Simulation summary

| Crystal | Space group | Case | experimental value | Functional | Remark | Result |
|---|---|---|---|---|---|---|
| wolframite-type MgWO4 | P2/c | - | band gap 4.95 eV (77 K, excitation threshold of thermally stimulated luminescence), band gap 4.06 eV (wolframite, direct, optical absorption) | HSE06 | - | calculated smallest valence-to-conduction band separation at the same k-point 4.93 eV; calculated E_g^SOC 4.85 eV |
| K₂O₃Zn₂ | P2₁/c | - | - | r²SCAN | - | calculated bandgap energy 2.03 eV |
| beta-InSe | - | - | - | r²SCAN+rVV10 | - | V/N 29.4 Å³ per atom |
| BeZnSi2As4 | I-4 | - | - | r²SCANh | without LO-TO splitting | highest optical phonon frequency at Γ 515 cm^-1 |
| La2HgC2 | I4/mmm | - | - | PBEsol | - | V/N 20.2 Å³ per atom |
| Sc₄YZr | Amm2 | - | - | r²SCAN | - | V/N 25.8 Å³ per atom |
| (111) CrB-type SiY surface | - | - | - | r²SCAN | - | surface formation energy 1.16 J/m² |
| Ni₃Zn₉Zr | C2/m | - | - | phonons alone in r²SCAN, at 300 K | - | electron MFP at 300 K (r²SCAN, incl. SOC correction if any) 6.5 nm; ρ_ph(300 K) 28.28 uOhm cm |
| ordered Mg₀.₂₅Cd₀.₇₅S | P4̄3m | - | - | r²SCAN | - | high-frequency dielectric constant 4.94 |
| LiN₂P | I4̄2d | - | - | PBEsol, with HSE06's band energies | - | weighted electron mobility μ(m*_DOS/m_e)^(3/2) 90 cm2/V·s; hole weighted mobility μ_w (mobility × DOS mass^(3/2)) 300 cm2/V·s; ab-plane hole mobility μ_h for tetragonal, trigonal or hexagonal symmetry 50 cm2/V·s; electron mobility along the c axis of a tetragonal, trigonal or hexagonal crystal 320 cm2/V·s; ambipolar mobility μ_a 89 cm2/V·s |
| AsCu₃Se₄ | Pmn2₁ | - | - | r²SCAN | - | V/N 21.3 Å³ per atom |
| HgCl2 | Pnma | (100) surface | - | r²SCAN+rVV10 | - | surface formation energy 0.19 J/m² |